DFT results

When intermetallic NbCoPb [No. 216] is calculated with MACE-MPA-0 (machine-learned potential), the G_Hill is 68.88 GPa, the aggregate Young's modulus Y (VRH) is 182.3 GPa, the elastic constant C11 is 291.0 GPa, the elastic constant C12 is 112.0 GPa and the elastic constant C44 is 57.76 GPa. We ran DFT (PBEsol) on ordered ZnSe0.25S0.75 [No. 215] and found that its G_Hill is 33.26 GPa, its aggregate Young's modulus Y (VRH) is 86.96 GPa, its elastic constant C11 is 102.8 GPa, its elastic constant C12 is 61.53 GPa, its elastic constant C44 is 45.79 GPa and its Voigt-Reuss-Hill Poisson ratio ν_VRH is 0.307. When Cd2PI [No. 156] is calculated with PET-MAD-S 1.6 (machine-learned potential), the G_Hill is 9.11 GPa, the aggregate Young's modulus Y (VRH) is 24.36 GPa, the elastic constant C11 is 61.38 GPa, the elastic constant C12 is 30.76 GPa, the elastic constant C13 is 9.62 GPa and the elastic constant C33 is 28.29 GPa. When Ti2ZnSi (titanium zinc silicide) [No. 47] is calculated with PET-OMat-S (machine-learned potential), the G_Hill is 44.79 GPa, the aggregate Young's modulus Y (VRH) is 119.9 GPa, the Voigt-Reuss-Hill Poisson ratio ν_VRH is 0.339, the longitudinal wave velocity of the polycrystalline aggregate is 5.917 km s⁻¹, the polycrystalline shear wave velocity is 2.922 km s⁻¹ and the θD^el is 396.2 K. We ran DFT (PBEsol) on Al2Ga2PSb3 [Amm2] and found that its G_Hill is 32.55 GPa, its aggregate Young's modulus Y (VRH) is 82.30 GPa, its maximum phonon frequency at Γ (simulation cell) is 349.9 1/cm, its ΔE_mix vs. Amm2 Ga4PSb3 and Amm2 Al4PSb3 is 6.054 meV/atom, its Voigt-Reuss-Hill Poisson ratio ν_VRH is 0.264 and its empirical Vickers hardness estimate is 4.915 GPa. When ordered Sn1.5GeSi0.5N4 [No. 6] is calculated with MACE-MPA-0+D3(BJ) (machine-learned potential), the G_Hill is 42.98 GPa, the aggregate Young's modulus Y (VRH) is 118.0 GPa, the Voigt-Reuss-Hill Poisson ratio ν_VRH is 0.372 and the empirical Vickers hardness estimate is 6.490 GPa. We ran DFT (r2SCAN) on ordered Zn0.25Cd0.75O [No. 221] and found that its G_Hill is 56.51 GPa, its aggregate Young's modulus Y (VRH) is 151.3 GPa, its Voigt-Reuss-Hill Poisson ratio ν_VRH is 0.339, its longitudinal wave velocity of the polycrystalline aggregate is 5.432 km s⁻¹, its polycrystalline shear wave velocity is 2.683 km s⁻¹ and its θD^el is 388.1 K. When Ni6TlAlN2 (nickel thallium aluminum nitride) [No. 123] is calculated with PET-OMat-S (machine-learned potential), the G_Hill is 49.08 GPa, the aggregate Young's modulus Y (VRH) is 134.6 GPa, the elastic constant C11 is 283.7 GPa, the elastic constant C12 is 119.6 GPa, the elastic constant C13 is 125.6 GPa and the elastic constant C33 is 257.7 GPa. When Y3Si2I [P-3m1] is calculated with PET-OMat-S (machine-learned potential), the G_Hill is 26.69 GPa, the aggregate Young's modulus Y (VRH) is 66.17 GPa, the elastic constant C11 is 82.26 GPa, the elastic constant C12 is 26.24 GPa, the elastic constant C13 is 26.21 GPa and the elastic constant C33 is 62.53 GPa. When Li2NbOsO6 (lithium niobium osmium oxide) [No. 148] is calculated with SevenNet-0 (machine-learned potential), the G_Hill is 62.09 GPa, the aggregate Young's modulus Y (VRH) is 159.9 GPa and the maximum phonon frequency at Γ (simulation cell) is 754.9 1/cm. When W2MoSi6 (tungsten molybdenum silicide) [No. 21] is calculated with DFT (PBE) (remark: doubtful), the G_Hill is 149.2 GPa, the aggregate Young's modulus Y (VRH) is 363.8 GPa, the Voigt-Reuss-Hill Poisson ratio ν_VRH is 0.219, the longitudinal wave velocity of the polycrystalline aggregate is 6.954 km s⁻¹, the polycrystalline shear wave velocity is 4.169 km s⁻¹ and the θD^el is 575.4 K. We ran PET-OMat-S (machine-learned potential) on ordered GaSb0.25As0.75 [No. 215] and found that its G_Hill is 35.21 GPa, its aggregate Young's modulus Y (VRH) is 86.77 GPa, its ΔE_mix vs. F-43m GaAs and F-43m GaSb is 22.62 meV/atom, its Voigt-Reuss-Hill Poisson ratio ν_VRH is 0.232, its empirical Vickers hardness estimate is 5.317 GPa and its longitudinal wave velocity of the polycrystalline aggregate is 4.439 km s⁻¹. We ran SevenNet-0 (machine-learned potential) on Ti2N2S [No. 36] and found that its G_Hill is 14.42 GPa, its aggregate Young's modulus Y (VRH) is 34.82 GPa, its maximum phonon frequency at Γ (simulation cell) is 618.7 1/cm, its Voigt-Reuss-Hill Poisson ratio ν_VRH is 0.207, its longitudinal wave velocity of the polycrystalline aggregate is 3.749 km s⁻¹ and its polycrystalline shear wave velocity is 2.278 km s⁻¹. When InN [F-43m] is calculated with DFT (PBE) (remark: doubtful), the G_Hill is 48.18 GPa, the aggregate Young's modulus Y (VRH) is 127.6 GPa, the elastic constant C11 is 154.7 GPa, the elastic constant C12 is 103.7 GPa, the elastic constant C44 is 73.64 GPa and the Voigt-Reuss-Hill Poisson ratio ν_VRH is 0.324. When YScN2 (yttrium scandium nitride) [No. 123] is calculated with PET-OMat-S (machine-learned potential), the G_Hill is 130.3 GPa, the aggregate Young's modulus Y (VRH) is 311.3 GPa, the elastic constant C11 is 344.6 GPa, the elastic constant C12 is 76.65 GPa, the elastic constant C13 is 86.96 GPa and the elastic constant C33 is 340.5 GPa. When PbSb2O6 [P-31m] is calculated with DFT (PBEsol), the G_Hill is 45.91 GPa, the aggregate Young's modulus Y (VRH) is 119.8 GPa, the elastic constant C11 is 227.4 GPa, the elastic constant C12 is 113.3 GPa, the elastic constant C13 is 60.21 GPa and the elastic constant C33 is 102.3 GPa. We ran MACE-MPA-0 (machine-learned potential) on intermetallic Cu2NiSn [No. 63] and found that its G_Hill is 43.63 GPa and its aggregate Young's modulus Y (VRH) is 117.1 GPa. We ran GFN1-xTB (tight binding) on NaCl-type GaAs and found that its G_Hill is 25.48 GPa, its aggregate Young's modulus Y (VRH) is 68.14 GPa, its elastic constant C11 is 130.3 GPa, its elastic constant C12 is 39.42 GPa and its elastic constant C44 is 16.95 GPa. Experiment gives GaAs (F-43m) a shear modulus of 46.6 GPa and a Young's modulus of 116 GPa. When Mg2ZnCd3O6 [Cm] is calculated with SevenNet-0 (machine-learned potential), the G_Hill is 29.06 GPa, the aggregate Young's modulus Y (VRH) is 79.76 GPa, the maximum phonon frequency at Γ (simulation cell) is 528.7 1/cm, the ΔE_mix vs. Cm MgZn2O3 and Cm MgCd2O3 is -3.439 meV/atom, the Voigt-Reuss-Hill Poisson ratio ν_VRH is 0.372 and the longitudinal wave velocity of the polycrystalline aggregate is 5.226 km s⁻¹. We ran DFT (LDA) on ordered Sn0.125Si0.875C [No. 216] and found that its G_Hill is 168.8 GPa, its aggregate Young's modulus Y (VRH) is 401.6 GPa, its elastic constant C11 is 370.2 GPa, its elastic constant C12 is 138.2 GPa, its elastic constant C44 is 217.1 GPa and its maximum phonon frequency at Γ (simulation cell) is 849.1 1/cm. We ran MACE-MPA-0+D3(BJ) (machine-learned potential) on Hf2Sn2Se3S5 [Cm] and found that its G_Hill is 21.54 GPa, its aggregate Young's modulus Y (VRH) is 53.92 GPa, its maximum phonon frequency at Γ (simulation cell) is 312.9 1/cm, its ΔE_mix vs. P3m1 HfSnS4 and P3m1 HfSnSe4 is -6.588 meV/atom and its Voigt-Reuss-Hill Poisson ratio ν_VRH is 0.251. When intermetallic Ni2Cu5 [No. 166] is calculated with EAM (force field), the G_Hill is 58.50 GPa, the aggregate Young's modulus Y (VRH) is 155.1 GPa, the elastic constant C11 is 247.4 GPa, the elastic constant C12 is 106.8 GPa, the elastic constant C13 is 85.82 GPa and the elastic constant C33 is 281.0 GPa. We ran MACE-MPA-0 (machine-learned potential) on Sc3InO6 (scandium indium oxide) [No. 7] and found that its G_Hill is 77.79 GPa, its aggregate Young's modulus Y (VRH) is 201.7 GPa, its maximum phonon frequency at Γ (simulation cell) is 603.5 1/cm, its ΔE_mix vs. Pbcn In2O3 and Pbcn Sc2O3 is 10.99 meV/atom, its Voigt-Reuss-Hill Poisson ratio ν_VRH is 0.296 and its longitudinal wave velocity of the polycrystalline aggregate is 7.455 km s⁻¹. We ran PET-MAD-S 1.6 (machine-learned potential) on PdAu2Cu3Sn6 [R3] and found that its G_Hill is 25.29 GPa, its aggregate Young's modulus Y (VRH) is 69.02 GPa, its elastic constant C11 is 111.9 GPa, its elastic constant C12 is 84.02 GPa, its elastic constant C13 is 54.80 GPa and its elastic constant C33 is 154.0 GPa. When HfMoN2 (hafnium molybdenum nitride) [No. 187] is calculated with PET-OMAD-S (machine-learned potential), the G_Hill is 71.56 GPa, the aggregate Young's modulus Y (VRH) is 195.3 GPa, the elastic constant C11 is 338.1 GPa, the elastic constant C12 is 240.0 GPa, the elastic constant C13 is 119.0 GPa and the elastic constant C33 is 533.8 GPa. When ordered CaSe0.5S0.5 [No. 123] is calculated with DFT (PBE), the G_Hill is 35.35 GPa, the aggregate Young's modulus Y (VRH) is 86.46 GPa, the Voigt-Reuss-Hill Poisson ratio ν_VRH is 0.223, the longitudinal wave velocity of the polycrystalline aggregate is 5.586 km s⁻¹, the polycrystalline shear wave velocity is 3.336 km s⁻¹ and the θD^el is 376.0 K. When tetrataenite (FeNi) is calculated with MEAM (force field), the G_Hill is 70.91 GPa, the aggregate Young's modulus Y (VRH) is 188.0 GPa, the Voigt-Reuss-Hill Poisson ratio ν_VRH is 0.326, the longitudinal wave velocity of the polycrystalline aggregate is 5.761 km s⁻¹, the polycrystalline shear wave velocity is 2.930 km s⁻¹ and the θD^el is 432.9 K. Experimentally, FeNi (alloy, Fm-3m) has a Debye temperature of 419 K (from elastic constants, from low-temperature single-crystal elastic constants). We ran MACE-MPA-0 (machine-learned potential) on TaAsO5 [No. 15] (remark: doubtful: it relaxed to a cell whose proportions differ from the given one's by over 8%) and found that its G_Hill is 35.05 GPa, its aggregate Young's modulus Y (VRH) is 88.56 GPa, its maximum phonon frequency at Γ (simulation cell) is 979.9 1/cm, its Voigt-Reuss-Hill Poisson ratio ν_VRH is 0.264, its longitudinal wave velocity of the polycrystalline aggregate is 4.500 km s⁻¹ and its polycrystalline shear wave velocity is 2.550 km s⁻¹. We ran PET-OMAD-S (machine-learned potential) on intermetallic Ti2NbRu3 [No. 65] and found that its G_Hill is 85.48 GPa, its aggregate Young's modulus Y (VRH) is 226.8 GPa, its maximum phonon frequency at Γ (simulation cell) is 315.9 1/cm, its Voigt-Reuss-Hill Poisson ratio ν_VRH is 0.327, its longitudinal wave velocity of the polycrystalline aggregate is 5.971 km s⁻¹ and its polycrystalline shear wave velocity is 3.028 km s⁻¹. When ordered Sn0.5Ge0.5Se0.5Te0.5 [No. 160] is calculated with PET-OMAD-S (machine-learned potential), the G_Hill is 23.82 GPa, the aggregate Young's modulus Y (VRH) is 59.47 GPa, the elastic constant C11 is 78.57 GPa, the elastic constant C12 is 22.04 GPa, the elastic constant C13 is 26.55 GPa and the elastic constant C33 is 51.95 GPa. We ran SevenNet-l3i5+D3(BJ) (machine-learned potential) on La4ScAlLu2O12 [Cm] and found that its G_Hill is 52.89 GPa, its aggregate Young's modulus Y (VRH) is 140.3 GPa and its maximum phonon frequency at Γ (simulation cell) is 652.5 1/cm. When SrPbTi2O6 [Fm-3m] is calculated with RPBE, the G_Hill is 92.90 GPa, the aggregate Young's modulus Y (VRH) is 233.2 GPa, the Voigt-Reuss-Hill Poisson ratio ν_VRH is 0.255, the longitudinal wave velocity of the polycrystalline aggregate is 6.652 km s⁻¹, the polycrystalline shear wave velocity is 3.814 km s⁻¹ and the θD^el is 541.4 K.